First-principles data

[DFT (r2SCAN)] SrAs2S4 (P1): average volume per atom = 26.4 A^3/atom
[DFT (r2SCAN)] Er2UCo2 (C2/c): average volume per atom = 20.2 A^3/atom
[DFT (r2SCAN)] Ba2MgO3 (C2/c): average volume per atom = 17.7 A^3/atom
[r²SCAN+rVV10] Ga4As3Se (I-42m): average volume per atom = 23.6 A^3/atom
[r²SCAN+U+rVV10] Mn7As10O18Cl8 (P-1): average volume per atom = 17.1 A^3/atom
[DFT (r2SCAN)] Ce2NiN3 (Immm): average volume per atom = 13.2 A^3/atom
[DFT (r2SCAN)] full-Heusler Co2TiSn: average volume per atom = 13.9 A^3/atom [lab value: volume = 13.96 Å³/atom (diffraction)]
[r²SCAN+D4] Ta2Se (P4/nmm): average volume per atom = 19.1 A^3/atom [lab value: volume = 18.67 Å³/atom (diffraction)]
[DFT (r2SCAN)] Ca26Pb(O2)27 (I4/mmm): average volume per atom = 12.1 A^3/atom
[r²SCAN+rVV10] Sc10Bi3Te3 (P-62m): average volume per atom = 23.2 A^3/atom
[DFT (r2SCAN)] HfZr4N4 (I4/m): average volume per atom = 13.3 A^3/atom
[DFT (r2SCAN)] ordered W0.8125Mo0.1875 (Amm2): average volume per atom = 15.9 A^3/atom
[hybrid DFT (HSE06)] Ca2Si5N8 (Cc): average volume per atom = 12.0 A^3/atom
[r²SCAN+rVV10] LiUO2(BO3) (P2_1/c): average volume per atom = 12.4 A^3/atom [lab value: volume = 12.58 Å³/atom (diffraction)]
[DFT (r2SCAN)] Li6Hg2O (Fm-3m): average volume per atom = 15.6 A^3/atom
[DFT (r2SCAN)] Sc3Sb2Se (P-3m1): average volume per atom = 23.7 A^3/atom
[DFT (r2SCAN)] Sc2PdIn (Fm-3m): average volume per atom = 20.2 A^3/atom
[PBE0] Sr3Cu2Sc2O5S2 (I4/mmm): average volume per atom = 15.4 A^3/atom [lab value: volume = 15.42 Å³/atom (diffraction)]
[hybrid DFT (HSE06)] Ba7SrTi8O24 (I4mm): average volume per atom = 12.8 A^3/atom
[DFT (r2SCAN)] ordered Ga0.75Al0.25N (Pmn2_1): average volume per atom = 11.1 A^3/atom
[DFT (r2SCAN)] Aurivillius-phase calcium bismuth tantalate (Cmc2_1): average volume per atom = 13.4 A^3/atom [lab value: volume = 13.21 Å³/atom (diffraction)]
[r²SCAN+D4] beta-hafnium nitride chloride: average volume per atom = 17.2 A^3/atom
[r²SCAN+U] Li4Ti2V3O10 (P-1): average volume per atom = 9.5 A^3/atom
[r²SCAN+U] rhombohedral bismuth ferrite (R3c): average volume per atom = 12.5 A^3/atom [lab value: volume = 12.48 Å³/atom (diffraction)]
[DFT (r2SCAN)] La2Ni4ZnSb3 (P-4m2): average volume per atom = 19.3 A^3/atom
[r²SCAN0] Ba16O15F (Im-3m): average volume per atom = 21.0 A^3/atom
[DFT (r2SCAN)] La6TeO12 (R-3): average volume per atom = 16.2 A^3/atom
[DFT (r2SCAN)] Al2SiSe (I-42d): average volume per atom = 23.4 A^3/atom
[DFT (r2SCAN)] Ho8PdCu8Pb7 (Fmm2): average volume per atom = 21.7 A^3/atom
[HSE06+D3] PtS2 (platinum disulfide) (R-3m): average volume per atom = 18.7 A^3/atom [lab value: PtS2 (P-3m1): volume = 18.26 Å³/atom (diffraction)]
[r²SCAN+U+rVV10] AlMoO3 (P21/m): average volume per atom = 11.8 A^3/atom
[DFT (r2SCAN)] Na2Cu5Si4O14 (P-1): average volume per atom = 12.0 A^3/atom